Computed values

compound, symmetry, system, method, result, experiment
TaVN2, P-6, +1% biaxial strain in the (0001) plane, PET-OMAD-S (machine-learned potential), ΔE vs. the undeformed cell 4.128 meV/atom; ⟨σ∥⟩ (tension positive) 6.331 GPa, -
cubic terbium nitride TbN, "Fm3̄m, #225", +1.6% uniaxial strain along [111], PBE, mean atomic volume 14.9 Å3/atom, unstrained TbN (Fm-3m): volume = 15.01 Å³/atom (diffraction)